First-principles data

Hg1 O3 Te1 (space group P-1, #2)
functional: r2SCAN shifted to the HSE06 gap
refractive index at long wavelengths: 2.15
electronic permittivity: 4.62
refractive index at 589 nm: 2.23
birefringence at long wavelengths: 0.046
birefringence at 589 nm: 0.047
Abbe number: 20

C2 S1 Zr4 (space group R-3m, #166)
functional: r2SCAN
colour CIELAB (L*): 68
colour CIELAB (a*): 5
colour CIELAB (b*): 3
colour CIELAB (C*): 5

Pb1 Po1 Se1 Sn1 (space group R3m, #160)
functional: r2SCAN+rVV10
electrons per atom (filled shells, Po 6p): 4.3
band centre from the valence band top (filled shells, Po 6p): -2.47 eV
electrons per atom (filled shells, Se 4p): 4.5
band centre from the valence band top (filled shells, Se 4p): -2.99 eV

La4 Ni3 Sn1 (space group Pmm2, #25)
functional: r2SCAN
electrons per atom (filled shells, Sn 5s): 1.3
band centre from the Fermi level (filled shells, Sn 5s): -7.51 eV
electrons per atom (filled shells, Sn 5p): 2.9
band centre from the Fermi level (filled shells, Sn 5p): -2.14 eV

TiTa2W5 (space group I4/mmm)
functional: r2SCAN
bulk modulus: 258 GPa

Al1 Hf3 Zr2 (space group Cmmm, #65)
functional: r2SCAN
plasma frequency: 3.29 eV
rms Fermi velocity: 3.06 ×10⁵ m/s
resistivity times mean free path: 14.7 ×10⁻¹⁶ Ω m²
lowest plasma frequency: 3.01 eV
highest plasma frequency: 3.49 eV
resistivity times mean free path along best axis: 12.3 ×10⁻¹⁶ Ω m²

Ga1 Ir1 Mg1 Ni1 (space group F-43m, #216)
functional: r2SCAN
energy of formation: -0.4 eV per atom

Fe1 La1 O4 Sr1 (space group I4mm, #107)
functional: r2SCAN+U
distance to the next valence band of its spin: 0.18 eV

C20H6F8N6O6 (space group P-1, #2)
functional: r2SCAN+rVV10
mean Bader basin volume (C): 7.2 Å³
mean Bader basin volume (H): 6.0 Å³
mean Bader basin volume (O): 13.6 Å³
mean Bader basin volume (N): 15.6 Å³
mean Bader basin volume (F): 15.1 Å³

Ce1 Ir2 P2 (space group P4/nmm, #129)
functional: r2SCAN
electrons per atom (filled shells, Ce 5d): 2.5
band centre from the Fermi level (filled shells, Ce 5d): -3.46 eV
electrons per atom (filled shells, Ce 4f): 1.1
band centre from the Fermi level (filled shells, Ce 4f): -0.74 eV
electrons per atom (filled shells, Ir 5d): 7.8
band centre from the Fermi level (filled shells, Ir 5d): -3.91 eV

Cl8 H2 Ir1 K1 (space group P-1, #2)
functional: HSE06
theoretical band gap: 1.2 eV

Pd2 Pt2 Y7 (space group Imm2, #44)
functional: r2SCAN
largest spin moment within a sphere: 0.15 μB

Rh8 Sn1 Y3 (space group R3m, #160)
functional: r2SCAN
unscreened plasma energy of free electrons: 3.29 eV
least unscreened plasma energy over polarisations: 3.03 eV
lowest plasmon: 10.11 eV
plasmonic quality −ε1/ε2 at 633 nm: 0.57
sunlight absorbed by an opaque piece: 33 %
daylight through a 10 nm film: 20 %

Cu(O2)(SeO3) (space group P21/c)
functional: r2SCAN
electron density of states mass: 4.5 m_e
effective density of conduction states at 300 K: 2.4e+20 per cm³
distance to the next conduction band of its spin: 0.00 eV
hole mass: 6.0 m_e
hole density of states mass: 6.7 m_e
effective density of valence states at 300 K: 4.3e+20 per cm³

type-II clathrate Si (space group Fd-3m)
functional: r2SCAN
volume: 23 Å³ per atom
expt.: Si (Ia-3): volume = 18.26 Å³/atom (diffraction)

Ca3Ni8Pt (space group R-3m)
functional: r2SCAN
bulk modulus: 123 GPa

Br6 Ir1 Rh1 (space group C2, #5)
functional: r2SCAN+rVV10
electron mass (at 5° from [101]): 0.86 m_e
electron mass (along b): 4.5 m_e
electron mass (at 5° from [10−1]): 12 m_e

Al1 Li1 O8 S2 (space group C2/m, #12)
functional: r2SCAN
electron mass (along b): 0.44 m_e
electron mass (at 16° from [10−1]): 0.64 m_e
electron mass (at 23° from the normal to the ab plane): 0.79 m_e

B7 Ho3 Re1 (space group Cmcm, #63)
functional: r2SCAN
site moments without 4f moments (Re): 0.12 μB

Br6 Co1 Zn2 (space group Ibam, #72)
functional: HSE06
sizes of the largest moments within atomic spheres (Co): 2.62 μB

Ca1 Mn1 O2 (space group Pmmn, #59)
functional: r2SCAN+U
mean Bader basin volume (Ca): 11.0 Å³
mean Bader basin volume (Mn): 10.3 Å³
mean Bader basin volume (O): 13.9 Å³

Ag4 Cu2 Y3 (space group C2/m, #12)
functional: r2SCAN
unscreened plasma energy of free electrons: 4.44 eV
least unscreened plasma energy over polarisations: 3.15 eV
lowest plasmon: 11.04 eV
plasmonic quality −ε1/ε2 at 633 nm: 1.2
sunlight absorbed by an opaque piece: 30 %
daylight through a 10 nm film: 44 %

Al4 La2 Pt3 Rh1 (space group P-4m2, #115)
functional: r2SCAN
energy of formation: -1.2 eV per atom

Ag1 Nb1 S2 (space group P6_3/mmc, #194)
functional: r2SCAN
permittivity at 633 nm (ε1): 8.1
permittivity at 633 nm (ε2): 14